First-principles data

Sn3SiGe2C6 in Cm | DFT-PBE | lattice constant a: 5.898 Å | lattice constant b: 10.22 Å | lattice constant c: 5.914 Å
Ga2Cu2Se3S in I4/mmm | SevenNet-0 (machine-learned potential) | volume: 18.2 Å³/atom
gallium monotelluride in R3m, isolated sheet, 3 layers thick | HSE06@PBE | theoretical band gap: 1.27 eV; vs lab value: GaTe (C2/m): band gap = 1.67 eV (nanostructure, 4 layers, room-temperature photoluminescence peak)
ordered MoS1.5Te0.5 in Cm, isolated sheet, number of layers: 1 | PBE+D3(BJ) (remark: doubtful) | electron affinity: 4.51 eV
NbIr2TiO8 in Cmmm, N_O defect (next to 2 Ir and 1 Ti), 1 out of 16 | DFT-r2SCAN | density of states within about 0.4 eV of the Fermi level: 0.231 states/eV per atom
ordered In0.5Sc0.5N in P3m1, neutral In_i defect, in-plane strain: -1% biaxial, plane: (0001), cell size: 36 atoms, μ_i = μ_i(pure element) | revPBE (remark: doubtful: it includes the strain energy of another functional's geometry) | defect formation energy: 6.89 eV
SnSb2Te4 in R-3m, isolated sheet, number of layers: 1 | rev-vdW-DF2 | electron affinity: 4.45 eV
titanium monosulphide in P63/mmc, (10-10) facet, 8.3 Å thick | DFT-PBEsol | surface energy: 1.35 J/m2
Hf3Se5Te in R3, isolated sheet, 2 layers thick | HSE06@PBE (remark: doubtful) | ionization energy: 5.53 eV
PbGeS3, neutral Pb vacancy in a sheet, 20-atom cell | DFT-HSE06 | theoretical gap between filled and empty levels: 1.693 eV
PtHfS2Te2 in Pm, isolated sheet, number of layers: 1 | DFT (LDA) | theoretical band gap: 0.00 eV
ordered Mg0.5Zn0.5Se in R3m | DFT-PBEsol | theoretical smallest direct gap: 1.563 eV
GeSSe in P3m1, sheet, 3 layers | DFT (LDA) (remark: doubtful) | work function: 5.75 eV
beta-antimony dioxide, (001) facet, 3.9 Å thick | PBE+rVV10L (remark: doubtful: it includes the strain energy of another functional's geometry) | surface energy: 1.00 J/m2
ordered CdSe0.5Te0.5 in P3m1, neutral V_Cd defect (next to 3 Se and 1 Te), 36-site supercell | DFT-PBEsol | mean outward shift of the defect site's first shell of neighbours: -0.165 Å | largest shift of a host atom: 0.371 Å
PtNiSi in Imm2, Co substituting for Ni, under +3% of biaxial strain in the (110) plane, 1 in 8 | DFT-PBEsol | substitution energy: 0.10 eV